Calculated properties

compound, space group, method, remark, result, measured
CaZn2, Imma, r2SCAN meta-GGA, -, ΔE_f -0.32 eV atom⁻¹, formation enthalpy = -22.5 kcal/mol (298 K)
Bi4GeTe7, P-3m1, revPBE+D3, -, lattice parameter along the a axis 4.318 Å; c-axis length 23.432 Å, "a = 4.36, c = 23.92 Å (powder XRD)"
matlockite-type strontium fluorochloride, -, vdW-DF2, -, isotropic modulus of rigidity 24.4 GPa; orientation-averaged Young's modulus 63.1 GPa; Poisson's ratio (polycrystalline average) 0.291; elastic stiffness coefficient c11 85.4 GPa; elastic stiffness coefficient c12 26.9 GPa; elastic stiffness coefficient c13 39.1 GPa, "C11 = 93.8 GPa (ultrasonic and Brillouin scattering), C12 = 29.6 GPa (ultrasonic and Brillouin scattering)"
monoclinic tungsten dioxide, -, vdW-DF-cx, -, lattice parameter along the a axis 5.569 Å; cell parameter along the b axis 4.911 Å; c-axis length 5.664 Å; β 120.74 degrees, "a = 4.86, c = 2.77 Å (distorted rutile, rutile-type subcell of distorted form, on the paper's own axes)"
La3Ni, Pnma, rVV10, -, ΔE_f -0.19 eV atom⁻¹, "formation enthalpy = -52.1 kJ/mol, or -0.135 eV/atom"
Tl-2212 (Tl-2212), -, r2SCAN0, -, computed VBM–CBM gap 2.22 eV, -
tellurium tetrachloride, C2/c, "MACE-MPA-0 (a learned potential that was trained on PBE), at its own relaxed structure and not DFT's", -, ΔE_f -0.62 eV atom⁻¹, "formation enthalpy = -77.2 kcal/mol, or -0.67 eV/atom (298 K)"
α-dibismuth trimolybdenum dodecaoxide, -, optB86b-vdW, -, lattice parameter along the a axis 7.731 Å; cell parameter along the b axis 11.433 Å; c-axis length 11.862 Å; β 114.79 degrees, -
KSi2P3, C2/c, DFT (PBE), -, lattice parameter along the a axis 10.218 Å; cell parameter along the b axis 10.217 Å; c-axis length 21.370 Å; β 96.87 degrees, -
rocksalt magnesium sulfide, Fm-3m, HSE06+D3, "of the electrons alone, at long wavelengths", refr. index 2.23; optical anisotropy Δn 0.000, "refractive index = 2.271 (at 589 nm, 298 K)"
half-Heusler HfPtSn, -, vdW-DF2, -, ΔE_f -0.82 eV atom⁻¹, -
CsBa2SnS4Cl, P21/c, HSE06 hybrid DFT, -, ΔE_f -1.72 eV atom⁻¹, -